First-principles data

cubic ZrMnCoNi (F-43m, no. 216) / DFT (r2SCAN) / largest site-resolved magnetic moment: 3.88 μB / magnetization: 1.21 T / spin polarization ratio at the Fermi energy (absolute value): 80 % / lowest energy among non-FM spin configurations, referenced to FM: 75 meV per magnetic atom
Lu2Cr4GaAl (R-3m) / r²SCAN+rVV10 / mh* along the heaviest direction: 0.77 m_e / splitting between the top two valence bands at the VBM: 0.00 eV / smallest vertical gap to the next band up among states near the conduction band edge: 0.27 eV / smallest energy separation to the next band among states near the valence band maximum: 0.00 eV
monoclinic Rb2Si2O5 (rubidium disilicate) (C2/c, no. 15), gap: G0W0 / the Bethe-Salpeter equation (on r²SCAN's bands, from G0W0's gap) / computed E_opt (lowest bright exciton, QP gap from G0W0): 6.59 eV
trigonal Na2Sb(AsF6)F6 (P-3, no. 147) / DFT (r2SCAN) / magnetization M: 0.00 μB per atom
monoclinic Sc(CN2)F (C2/c, no. 15) / hybrid DFT (HSE06) / atomic volume: 13.9 Å3/atom
tetragonal LiSn2 (P4/mmm, no. 123) / DFT (r2SCAN) / formation energy per atom: -0.10 eV atom⁻¹
Ag2SrSiSe4 (I222) / r²SCAN+rVV10, averaged at 300 K / average hole effective mass: 0.35 m_e
cubic ZrAl2 (zirconium dialuminide) (Fd-3m, no. 227) / DFT (PBE) / formation energy per atom: -0.54 eV atom⁻¹ [observed: ZrAl2 (C14 Laves, MgZn2 type (hP12), P63/mmc): formation enthalpy = -168.9 kJ/mol (298 K, solution calorimetry in liquid Al)]
cubic BaPtSi (P213, no. 198) / DFT (r2SCAN) / spectral width of the hyperbolic region: 0.00 eV / chroma C*: 2 / CIE 1976 lightness (L*): 73 / color coordinate a*: -1 / CIE 1976 colour parameter b*: -2 / minimum principal-axis plasma energy ħω_p,min: 2.46 eV
cubic Sc2IrIn (Fm-3m, no. 225) / DFT (PBE) / magnetization M: 0.00 μB per atom
monoclinic TiTeSe (P21/m, no. 11) / DFT (r2SCAN) / atomic volume: 26.7 Å3/atom
fluorite-type AuGa2 / DFT (r2SCAN) / volumetric mass density: 9.85 g/cm^3 / formation energy ΔEcp relative to the most competing phases: -79 meV atom⁻¹ / cohesive energy per atom: 3.26 eV atom⁻¹ / density of states at the Fermi level: 0.28 per eV per atom